Computed values

| Crystal | Space group | Functional | Result | measured |
|---|---|---|---|---|
| AgCmSe2 | P-421m | r2SCAN+rVV10 | occupied Se 4p band centre relative to the VBM -2.57 eV | - |
| CrSiTe₃ | R3̄ | HSE06 | calculated bandgap energy 0.92 eV | band gap = 0.4 eV (layered rhombohedral R-3, single crystal, 300 K, UV-visible absorption) |